Q: What does GGA-PBEsol give for a sheet of CdCl2-type NiI2 in R-3m (3 layers) (remark: not the ground state)?
A: The IP is 5.1 eV.

Q: What does revPBE give for an O-for-N substitution (site 2 of 4) in alpha-trisilicon tetranitride (1 of 16 replaced) (remark: doubtful)?
A: The cell spin magnetic moment is 0.391 μ_B and the maximum local spin moment is 0.056 μ_B.

Task: estimate the PBEsol+D3(BJ) result for a sheet of In3GaSe4 in Cm (1 layer) (remark: doubtful).
Answer: electron affinity (EA) 4.5 eV

Task: estimate the GGA-PBEsol result for an In-for-Sn substitution in Sn2CGe in P-4m2 (1 of 16 replaced).
Answer: mean density of states in a window of roughly ±0.4 eV centred on EF 0.232 states/eV per atom

Q: What does r²SCAN give for Na3PN2O6(0 1 0) surface in Imm2 (15.7-Å-thick slab)?
A: The electron affinity (EA) is 2.8 eV.

Q: What does r²SCAN give for a Ga-for-Si substitution (site 6 of 8) in GeSi2 in Pm (Ga doping level: 12.5%)?
A: The computed largest Eg near the Fermi energy is 0.281 eV and the computed occupied-unoccupied gap is 0.000 eV.

Q: What does PET-OMat-S (machine-learned potential) give for Cd12S9Te2Se in P31m?
A: The K0 is 48 GPa.

Task: estimate the rev-vdW-DF2 result for a two-dimensional (2D) nanosheet of rhombohedral germanium(II) selenide (N = 2 layers).
Answer: mean nearest-neighbour (NN) spacing 2.566 angstrom, thickness excluding van der Waals radii 5.909 angstrom and average layer-to-layer distance 4.469 angstrom

Q: What does GGA-PBEsol give for a (11-20) film of CoPd (about 8 Å thick, with Cu for the outermost Pd)?
A: The mean density of states in a window of roughly ±0.2 eV centred on EF is 1.071 states/eV per atom, the electron spin polarization in an energy window around EF is -80.13 % and the maximum local spin moment is 1.875 μ_B.

Task: estimate the HSE06@PBE result for A-type yttrium sesquioxide(11-20) surface (11.0-Å-thick slab).
Answer: computed band gap 4.2 eV
As measured, bulk Y2O3 (Ia-3) has an optical gap of 5.61 eV (polycrystal, Tauc analysis of the UV absorption edge).

Q: What does GGA-PBE give for AuCu2Sn in Cmcm?
A: The mean density of states in a window of roughly ±0.2 eV centred on EF is 0.273 states/eV per atom.

Q: What does rVV10 give for Ti2NbN3(0 1 0) surface in Immm (8.6-Å-thick slab)?
A: The work function φ is 3.2 eV.

Task: estimate the PBE0@PBE result for the (001) surface of SnS2 in Fd-3m (7.9 Å film).
Answer: IP 7.0 eV
In experiments on SnS2 (2H polytype, hexagonal layered, P-3m1), the ionisation energy is 6.44 eV (single crystal, (001) face, 300 K, XPS valence band and secondary electron cut-off).

Q: What does GGA-PBE give for an O-for-N substitution in Zr2N in P42/mnm (1 of 8 replaced)?
A: The mean density of states in a window of roughly ±0.4 eV centred on EF is 0.493 states/eV per atom.

Task: estimate the r2SCAN+D3(BJ)-ATM+SOC result for the neutral Zn vacancy in stannite-type CuZn2InSe4 (pure-element reservoirs, 32-atom supercell) (remark: doubtful: it includes the strain energy of another functional's geometry).
Answer: formation enthalpy 2.6 eV

Task: estimate the GGA-PBE result for the (0 1 0) surface of karrooite (magnesium dititanate) in Cmcm (9.8-Å-thick slab).
Answer: mean nearest-neighbour (NN) spacing 1.869 angstrom, z_max − z_min of the slab's atomic positions 9.020 angstrom and closest atom–atom distance 1.707 angstrom

Task: estimate the HSE result for a neutral Ga antisite on the As site (next to 1 Al and 3 Ga) in Ga2AlAs3 in P3m1 (biaxially strained by +3% in the (0001) plane ({111} in cubic notation), cell of 24 atoms) (remark: doubtful: the moment doesn't fit the electron count, so bands are partly filled on this k-mesh).
Answer: computed largest Eg near the Fermi energy 0.234 eV, computed occupied-unoccupied gap 0.000 eV, cell spin magnetic moment 0.998 μ_B and maximum local spin moment 0.156 μ_B

Q: What does MACE-MPA-0 (machine-learned potential) give for Ni2In3 in P-3m1?
A: The volume is 18 Å³ per atom.
When it is measured, the volume is 17.65 Å³/atom (diffraction).

Q: What does GGA-PBEsol give for Ba2TiZrO6 in P4/mmm (remark: doubtful)?
A: The electron effective mass m* is 0.67 m_e.

Q: What does HSEsol give for a Sb-for-As substitution in In4P3As in Amm2 (1 of 4 replaced)?
A: The computed largest Eg near the Fermi energy is 0.665 eV and the computed occupied-unoccupied gap is 0.665 eV.

Task: estimate the PBEsol+D3(BJ) result for PbMg2I3Br3 in Pm.
Answer: computed band gap 2.2 eV

Q: What does r²SCAN give for Ta2WMo2(0 1 0) surface in Fmmm (9.1-Å-thick slab)?
A: The work function φ is 4.8 eV.

Q: What does GGA-PBEsol give for Fe2GeSi in P21?
A: The volume is 12 Å³ per atom.

Q: What does PBE+D3(BJ) give for a Zr-for-Ti substitution in β-titanous chloride (Zr doping level: 16.7%)?
A: The a-axis lattice constant is 6.216 angstrom, the unit-cell parameter c is 5.715 angstrom, the mean distance between the dopant and its 6 nearest neighbours is 2.501 angstrom and the relative change in mean atomic volume is 2.466 %.